Computed values

SCAN predicts that hexagonal Ag4InBi [P-6m2, no. 187] (remark: doubtful: it includes the strain energy of another functional's geometry) has a formation energy per atom of 0.1 eV atom⁻¹. PBE+D3(BJ) predicts that orthorhombic Ba2SI2 [Ibam, no. 72] (+3% [010] uniaxial strain) has a calculated band gap of 2.6 eV. r²SCAN gives LaPbAlNbO6 [I-4m2] (remark: doubtful) a density of states N(E) averaged over approximately EF ± 0.4 eV of 0.390 states/eV per atom. GFN1-xTB (tight binding) gives 3C-silicon carbide (-1% (111) biaxial strain) a volume of 11 A^3/atom. Measurements on unstrained SiC (F-43m) find a volume of 10.35 Å³/atom (diffraction). GGA-PBEsol gives monoclinic NiCuSe2S2 [P2/m, no. 10] ([001] axis strained by +1.5%, remaining dimensions unchanged) an average nearest-neighbour interatomic distance of 2.303 Å, a shortest S–neighbor distance in the first coordination shell of 2.107 Å and a maximum distance from S to its first-shell neighbors of 2.501 Å. GGA-PBE gives Tl2Ba2CuO6 [I4/mmm] a density of states N(E) averaged over approximately EF ± 0.4 eV of 0.125 states/eV per atom. PBE+D3 gives trigonal GaBP2 [P3m1, no. 156] (+0.5% (0001) biaxial strain) a calculated minimum direct energy gap of 0.979 eV. r²SCAN predicts that BaCdOSe [Pm] has a calculated band gap of 0.7 eV. GFN1-xTB (tight binding) predicts that rhombohedral Pb3CdTe4 [R-3m, no. 166] has an isotropic shear modulus μ (Hill approximation) of 27.41 GPa, a Young's modulus (Voigt–Reuss–Hill average) of 73.50 GPa, a C11 of 115.8 GPa, a C12 of 49.06 GPa, a C13 of 67.14 GPa and a C33 of 93.83 GPa. r²SCAN+D3(BJ) gives In3PAs2 [Imm2] a calculated minimum direct energy gap of 0.464 eV. Measurements on In3PAs2 (alloy, F-43m) find a band gap of 0.7 eV (0 K, transmission edge and photoluminescence). r²SCAN gives rhombohedral Mg3GaAlO6 [R3m, no. 160] (+1% [0001] uniaxial strain) a volume of 11 A^3/atom. GFN1-xTB (tight binding) predicts that trigonal WSSe [P3m1, no. 156] (-1.5% [11-20] uniaxial strain) has a calculated band gap of 1.4 eV. In experiments on WSSe (P3m1), the optical gap is 1.9 eV (film, 1 layer, 0 K, photoluminescence).